{"formula": "BiRhS", "sg": "P2_13, no. 198", "xc": "DFT-r2SCAN", "electric field gradient V_zz at Bi [×10²¹ V/m²]": 99.4, "(V_xx − V_yy)/V_zz at the Bi site": 0.00, "magnitude of C_Q(Bi) [MHz]": 1015, "highest nuclear quadrupole resonance frequency of bismuth [MHz]": 169, "electric field gradient V_zz at Rh [×10²¹ V/m²]": -1.48, "(V_xx − V_yy)/V_zz at the Rh site": 0.00}
{"formula": "K2HgGeTe4", "sg": "I-42m, no. 121", "xc": "r²SCAN+rVV10", "cell volume per atom [Å³ per atom]": 32.7}
{"formula": "PbGd2F8", "sg": "C2/m", "xc": "r²SCAN shifted to the HSE06 gap", "principal refractive index at 589 nm (axis nearly normal to the ab plane)": 1.68, "principal refractive index at 589 nm (10° from a)": 1.70, "refractive index for 589 nm light polarised parallel to the b-axis": 1.71}
{"formula": "LiIO3", "sg": "Pna21", "xc": "DFT-r2SCAN", "theoretical energy band gap [eV]": 4.26, "experimental value": "LiIO3 (P63): band gap 4.0 eV (room-temperature experimental gap)"}
{"formula": "SbI2Br3Cl6", "sg": "C2/m, no. 12", "xc": "r²SCAN+rVV10", "electric field gradient V_zz at Sb [×10²¹ V/m²]": -3.74, "(V_xx − V_yy)/V_zz at the Sb site": 0.08, "magnitude of C_Q(Sb) [MHz]": 49.1, "highest nuclear quadrupole resonance frequency of antimony [MHz]": 14.7, "electric field gradient V_zz at I [×10²¹ V/m²]": 6.28, "(V_xx − V_yy)/V_zz at the I site": 0.72}
{"formula": "ordered Ta0.5Nb0.5Au", "sg": "Cmm2, no. 35", "xc": "DFT-r2SCAN", "ρλ along the worst axis [×10⁻¹⁶ Ω m²]": 13.7}
{"formula": "SrCaPb", "sg": "Pnma, no. 62", "xc": "DFT-r2SCAN", "∂E_g/∂p [meV/GPa]": -36.1, "theoretical hydrostatic deformation potential of the gap (dE_g/dlnV) [eV]": 1.08, "theoretical volume deformation potential of the minimum direct band gap [eV]": 1.10, "bulk modulus under hydrostatic loading [GPa]": 29.9}
{"formula": "K3NaCu2F9", "sg": "P-3m1, no. 164", "xc": "DFT-r2SCAN", "formation enthalpy [eV per atom]": -2.52}
{"formula": "YRhIn", "sg": "P-62m, no. 189", "xc": "DFT-r2SCAN", "number of electrons in occupied 5p states per In atom": 2.1, "mean energy of the filled indium 5p states measured from the Fermi level [eV]": -2.59}
{"formula": "CaZnOSe", "sg": "P63mc", "xc": "DFT-r2SCAN", "∂E_g/∂p [meV/GPa]": 65.2, "theoretical hydrostatic deformation potential of the gap (dE_g/dlnV) [eV]": -4.44, "theoretical volume deformation potential of the minimum direct band gap [eV]": -4.44, "bulk modulus under hydrostatic loading [GPa]": 68.1}
{"formula": "C4H4ClN3", "sg": "P21/c", "xc": "r²SCAN+rVV10", "H–N nearest-neighbor distance [Å]": 1.02, "C–H nearest-neighbor distance [Å]": 1.08, "C–N nearest-neighbor distance [Å]": 1.31, "C–Cl nearest-neighbor distance [Å]": 1.73}
{"formula": "NaAgZrSe3", "sg": "P2_1/m, no. 11", "xc": "DFT-r2SCAN", "electric field gradient V_zz at Na [×10²¹ V/m²]": 0.38, "(V_xx − V_yy)/V_zz at the Na site": 0.35, "magnitude of C_Q(Na) [MHz]": 0.951, "highest nuclear quadrupole resonance frequency of sodium [MHz]": 0.485, "electric field gradient V_zz at Ag [×10²¹ V/m²]": -2.33, "(V_xx − V_yy)/V_zz at the Ag site": 0.89}
{"formula": "SrRu2Ga3", "sg": "Cmcm", "xc": "DFT-r2SCAN", "shear modulus of elasticity [GPa]": 37.8, "elastic modulus (E) [GPa]": 101, "Poisson's ratio ν": 0.34, "density ρ [g/cm^3]": 7.33, "bulk modulus under hydrostatic loading [GPa]": 99.0, "universal anisotropy index A^U": 0.97}
{"formula": "Cs3RbF", "sg": "P2_1/c, no. 14", "xc": "r²SCAN+rVV10", "average QTAIM atomic volume of Cs [Å³]": 74.9, "average QTAIM atomic volume of Rb [Å³]": 165.1, "average QTAIM atomic volume of F [Å³]": 21.5}
{"formula": "In2HfI2Cl4", "sg": "C2/m", "xc": "r²SCAN+rVV10", "m_e* (13° from a*) [mₑ]": 0.84, "effective mass m_n* for electrons 13° away from the c axis [mₑ]": 0.91, "m_e*[010] [mₑ]": 0.93}
{"formula": "defect chalcopyrite CdGa2Se4", "sg": "I-4, no. 82", "xc": "DFT-HSE06", "theoretical energy band gap [eV]": 2.44, "experimental value": "band gap 2.43 eV"}